[SevenNet-l3i5 (machine-learned potential)] wurtzite AlN in P63mc, -1.6% biaxial strain in the (0001) plane: average volume per atom = 10.4 Å^3/atom; vs lab value: unstrained AlN (P63mc): volume = 10.43 Å³/atom (diffraction)
[PET-OMAD-S (machine-learned potential)] Ti3Nb in Imm2, -1% biaxial strain in the (100) plane: average volume per atom = 16.8 Å^3/atom
[WC] Ga1 In4 P3 Sb2 in R3m, rhombohedral: average volume per atom = 28.4 Å^3/atom
[MACE-MPA-0 (machine-learned potential)] Al1 B1 Ga2 Sb4 in Pm, monoclinic: average volume per atom = 26.8 Å^3/atom